First-principles data

1T-PdSe2 (#164), sheet, 3-layer by r2SCAN+D3(BJ) → work function φ 5.28 eV; vs measured: PdSe2 (puckered pentagonal layered, Pbca): work function 4.88 eV (film, 20 layers, Kelvin probe force microscopy)
cubic CoHfInIr(110) surface (#216), 6.7 Å thick film by HSEsol → density of states within about 0.2 eV of the Fermi energy 0.347 states/eV per atom, spin polarization near EF -6.99 %, largest local magnetic moment (spin contribution) 1.700 μB
monoclinic GeMg2N4Sn (#7) by PET-OMAD-S (machine-learned potential) → modulus of rigidity (Hill average) 70.50 GPa, modulus of elasticity (Hill average) 180.7 GPa, maximum zone-centre vibrational frequency of the computational cell 707.0 cm^-1, ΔH_mix relative to MgGeN2 (Pna21) and MgSnN2 (Pna21) 3.963 meV atom⁻¹, ν_VRH 0.281, polycrystalline P-wave velocity 6.959 km s⁻¹
monoclinic SSe7Sn3Ta (#6), sheet, 2-layer by BEEF-vdW → cleavage energy Ecl 0.19 J/m²
monoclinic Se4TiZr (#10), cerium substitutional on zirconium (Ce_Zr), substitution level 1/4 by rVV10 → ΔE_sub -0.26 eV
rhombohedral HfN2Ti (#166), neutral antisite hafnium on the titanium sublattice (Hf_Ti), supercell of 28 atoms by rev-vdW-DF2 → density of states within about 0.4 eV of the Fermi energy 0.374 states/eV per atom
rhombohedral CoFeNi3(11-20) surface (#160), 4.9 Å thick film by LDA → work function φ 4.25 eV
orthorhombic Ga2SrTe4 (#66), neutral strontium monovacancy (V_Sr), supercell of 28 atoms by r²SCAN → mean radial displacement of the defect's first coordination shell (positive outward) 0.000 Å, maximum atomic displacement in the host lattice 0.057 Å
trigonal C2TiW (#157), manganese substitutional on titanium (Mn_Ti) (3-fold site), substitution level 1/9 by HSE06 (remark: doubtful: the cell isn't fully relaxed) → ΔE_sub 3.11 eV
CoNiInSb (Pmma) by r2SCAN+rVV10 → magnetic moment 0.28 μ_B/atom
monoclinic AlAs2Ga3Sb2 (#5), neutral antisite aluminum on the antimony sublattice (Al_Sb), 48-atom supercell, referenced to the pure elements by PET-OMAD-S (machine-learned potential) → formation energy E_f 1.76 eV
monoclinic Br3HgRb(001) surface (#12), 20.4 Å thick film by PBEsol → electron affinity (EA) 4.03 eV
tetragonal CrMoPt14 (#123), neutral antisite chromium on the platinum sublattice (Cr_Pt) (site 1 of 5), 32-atom supercell, referenced to the pure elements by PBEsol → formation energy E_f -0.74 eV
tetragonal MgSe3Zn2 (#119) by PBEsol → Debye temperature from elastic constants 256.7 K
δ-Al3Pd2 by vdW-DF-C09 → density of states within about 0.4 eV of the Fermi energy 0.240 states/eV per atom
trigonal CoLaO6Po(11-20) surface (#149), 5.2 Å thick film by PBEsol → computed band gap Eg 0.33 eV
tetragonal BCoRh2Sc (#123), neutral antisite rhodium on the boron sublattice (Rh_B), 30-atom supercell, referenced to the pure elements by HSE06 (remark: doubtful: it includes the strain energy of another functional's geometry) → formation energy E_f 2.62 eV
triclinic As4HfPd4TiZr (#1) by r²SCAN → lattice constant a 3.866 Å, b-axis lattice constant 6.511 Å, cell length c 7.670 Å
tetragonal CaZn5Zr4(110) surface (#123), 4.7 Å thick film by r2SCAN+SOC → work function φ 3.70 eV
monoclinic Bi2SSc6Se11 (#6) by r²SCAN → ΔH_mix relative to Sc3BiS6 (P21/m) and Sc3BiSe6 (P21/m) -2.788 meV atom⁻¹
tetragonal AgCuI4Mg (#82) by r²SCAN → volume per atom 35.2 Å³/atom
BaAu3Ge (C2/m) by HISS → density of states within about 0.4 eV of the Fermi energy 0.343 states/eV per atom
trigonal Al2Ge2La (#164), cadmium substitutional on aluminum (Cd_Al), substitution level 1/12 by SCAN (remark: doubtful: it includes the strain energy of another functional's geometry) → ΔE_sub 0.04 eV
AuCaZn2, (010) film, thickness: approx. 10 Å, indexing: ordered cell, substitution: Sr for outermost Ca by WC → work function φ 1.21 eV